{"formula": "HfZrPb₂O₆", "sg": "Pmm2, orthorhombic", "case": "ε_[001] = -0.8%, uniaxial", "xc": "CHGNet 0.3.0 (machine-learned potential)", "average volume per atom [A^3/atom]": 14.9}
{"formula": "RuCePO", "sg": "P4/nmm, tetragonal", "xc": "LDA", "average volume per atom [A^3/atom]": 15.2}
{"formula": "rock salt TiN", "sg": "Fm3̄m, cubic", "xc": "LDA", "average volume per atom [A^3/atom]": 9.1, "measured": "volume = 9.49 Å³/atom (diffraction)"}
{"formula": "FeB-type NiY", "sg": "Pnma, orthorhombic", "xc": "PET-OMAD-S (machine-learned potential)", "average volume per atom [A^3/atom]": 19.4, "measured": "volume = 20.34 Å³/atom (diffraction)"}
{"formula": "Zn₂MgO₃", "sg": "Cm, monoclinic", "case": "under biaxial strain of +2.4% in the (100) plane", "xc": "SevenNet-0 (machine-learned potential)", "average volume per atom [A^3/atom]": 12.6}
{"formula": "ZrHfCN", "sg": "Cm, monoclinic", "case": "ε_[100] = +1.6%, uniaxial", "xc": "LDA", "average volume per atom [A^3/atom]": 11.9}
{"formula": "ZrPdCo2Si4", "sg": "Pm", "case": "at 8 GPa", "xc": "PBE", "average volume per atom [A^3/atom]": 13.4}
{"formula": "PbSi₅C₅Sn", "sg": "Cm, monoclinic", "xc": "MACE-MPA-0 (machine-learned potential)", "average volume per atom [A^3/atom]": 15.3}
{"formula": "zinc blende Si₀.₅Ge₀.₅", "sg": "F4̄3m, cubic", "xc": "r2SCAN", "average volume per atom [A^3/atom]": 21.5}
{"formula": "ordered SnS₀.₅Se₀.₅", "sg": "Pmn2₁, orthorhombic", "case": "ε_[001] = -0.5%, uniaxial", "xc": "rev-vdW-DF2", "average volume per atom [A^3/atom]": 26.0}
{"formula": "ordered GaTe₀.₅S₀.₅", "sg": "R3̄m, rhombohedral", "xc": "LDA", "average volume per atom [A^3/atom]": 20.8}
{"formula": "Cu₂CaO₂", "sg": "I4₁/amd, tetragonal", "xc": "PBE+D3", "average volume per atom [A^3/atom]": 13.0}